Heusler MnCu2In; PW91; ΔEf 0.07 eV atom⁻¹
ordered CdS0.5Se0.5 (space group P3m1, #156); HSE06@PBE; calculated minimum direct energy gap 1.462 eV
fluorite calcium fluoride; LDA+U; V/N 12.7 Å³ per atom [experimental value: volume = 13.59 Å³/atom (diffraction)]
ordered GaSe0.5S0.5, 2D sheet, biaxial in-plane strain ε = +2%; PET-OMat-S (machine-learned potential); strain-induced change in total energy 6.539 meV atom⁻¹; average in-plane stress (tensile positive) 1.660 N/m
Mg4PCl5 (space group P-62m, #189); GGA-PBE; ΔEf -1.48 eV atom⁻¹
anatase TiO2 (space group I41/amd); GGA-PBEsol; frequency of the lowest Γ-point optical mode (negative values denote imaginary frequencies) 139.7 1/cm; average high-frequency dielectric constant 6.715 [experimental value: electronic permittivity = 6.25 (anatase, single crystal, from square of refractive index)]
In2O2Te (space group I4/mmm, #139); GGA-PBEsol; density of states within about 0.2 eV of the Fermi energy 0.202 states/eV per atom
ordered Ta0.2Nb0.8P (space group P-6m2, #187), (0001) biaxial strain, ε∥ = +2%, ε⊥ = 0; GGA-PBE; calculated band gap Eg 0.00 eV
TiCoNiSi2 (space group I-4m2); PET-OMat-S (machine-learned potential); frequency of the lowest Γ-point optical mode (negative values denote imaginary frequencies) 172.4 1/cm
VWN2 (space group Pmm2, #25), +2.4% isotropic strain within the (001) plane; GGA-PBE; V/N 9.9 Å³ per atom
ZrTa3Nb4N8 (space group P3m1), +0.75% biaxial strain in the (0001) plane; GGA-PBE; density of states within about 0.4 eV of the Fermi energy 0.247 states/eV per atom; strain-induced change in total energy 2.508 meV atom⁻¹; average in-plane normal stress (+ tensile, − compressive) 5.121 GPa
Ag2TaNbO6 (space group R-3, #148); GGA-PBE; mass density 7.859 g/cm^3; mean nearest-neighbor separation 2.093 angstrom; lattice parameter a 5.552 angstrom; lattice parameter c 13.91 angstrom; average Ag-site bond length (3 nearest neighbors) 2.448 angstrom
Cd4HgSSe4 (space group R3m, #160), at 6 GPa; GGA-PBE; calculated minimum direct energy gap 0.423 eV
Hf2SiN4 (space group Fd-3m, #227), in the unit cell of Ge2SiN4; r²SCAN; bulk modulus B 551 GPa
ordered Ge0.25Si0.75O2 (space group P312, #149), P312 ordering, 38% unlike pairs; GGA-PBEsol; energy difference ΔE with respect to the P3 ordered configuration -0.548 meV atom⁻¹
Ag2Cu2Al (space group I4mm, #107), -1.6% isotropic strain within the (001) plane; GGA-PBEsol; density of states within about 0.2 eV of the Fermi energy 0.264 states/eV per atom; strain-induced change in total energy 0.730 meV atom⁻¹; average in-plane normal stress (+ tensile, − compressive) -0.728 GPa
Pt4B3 (space group C2/c); LDA (remark: doubtful: it includes the strain energy of another functional's geometry); ΔEf -0.06 eV atom⁻¹
ordered Ga0.75Al0.25P (space group P3m1, #156); GGA-PBEsol; frequency of the lowest Γ-point optical mode (negative values denote imaginary frequencies) 62.23 1/cm; average high-frequency dielectric constant 9.912; zero-frequency electronic refractive index (directional average) 3.148
FeVO3 (space group R3c), -1.5% biaxial strain in the (0001) plane; r²SCAN; density of states within about 0.2 eV of the Fermi energy 0.852 states/eV per atom; spin polarization around the Fermi energy 16.95 %; largest atomic spin magnetic moment 3.857 Bohr magnetons; average in-plane normal stress (+ tensile, − compressive) -5.485 GPa
Zn5HgTe6 (space group P3m1, #156); GGA-PBE; calculated minimum direct energy gap 0.356 eV
InBN2 (space group R3m, #160); GGA-PBE (remark: doubtful); average high-frequency dielectric constant 8.181; zero-frequency electronic refractive index (directional average) 2.860
Ti2Nb3ZrN6 (space group P3m1, #156); GGA-PBEsol; ΔEf -1.56 eV atom⁻¹
YSc2GaN4 (space group C2/m, #12); GGA-PBE (remark: doubtful: it includes the strain energy of another functional's geometry); ΔEf -1.29 eV atom⁻¹
InSbSeTe2, sheet; r²SCAN; ΔEf -0.31 eV atom⁻¹
CdZn3Se2Te2 (space group Pm, #6); GGA-PBEsol; effective mass of electrons 0.07 m₀
NaKNiF4 (space group I4mm, #107); vdW-DF (remark: doubtful: it includes the strain energy of another functional's geometry); ΔEf -2.58 eV atom⁻¹
Au2PbSnO4 (space group P-3m1, #164), at 5 GPa; GGA-PBE; lattice parameter a 3.493 angstrom; lattice parameter c 12.59 angstrom; mass density 9.787 g/cm^3; mean nearest-neighbor separation 2.086 angstrom; shortest Au–neighbor distance in the first coordination shell 1.987 angstrom; distance from Au to its farthest first-shell neighbor 2.060 angstrom
BaSnZr2O6 (space group I-42m, #121); GGA-PBEsol (remark: doubtful); effective mass of electrons 0.55 m₀
Ga2PN (space group P-4m2, #115); MACE-MPA-0 (machine-learned potential); bulk modulus B 80 GPa
RuTiS4 (space group Cmmm), at 7.5 GPa; GGA-PBEsol; lattice parameter a 7.688 angstrom; unit cell dimension b 7.736 angstrom; lattice parameter c 3.422 angstrom; mass density 4.523 g/cm^3; mean nearest-neighbor separation 2.289 angstrom; shortest Ru–neighbor distance in the first coordination shell 2.274 angstrom
PbMgS2 (space group P-6m2); PET-OMat-S (machine-learned potential) (remark: doubtful: it includes the strain energy of another functional's geometry); ΔEf -0.73 eV atom⁻¹
Mo3Co2C (space group P4132, #213); GGA-PBE; ΔEf 0.00 eV atom⁻¹